First-principles data

compound  space group  case  lab value  method  average volume per atom [Å³/atom]
wurtzite zinc sulphide  P6$_{3}$mc  uniaxial strain ∥ [0001]: +2.4%  unstrained ZnS (P63mc): volume 19.81 Å³/atom (diffraction)  SevenNet-0 (machine-learned potential)  20.5
InAl$_{2}$As$_{3}$  Imm2  -  -  DFT (PBEsol)  24.5
CaMg$_{2}$Bi$_{2}$  P-3m1  -  volume 29.57 Å³/atom (173 K, diffraction)  DFT (PBE)  31.0
rutile SnO2  P42/mnm  -  volume 11.92 Å³/atom (diffraction)  MACE-MPA-0+D3(BJ) (machine-learned potential)  12.3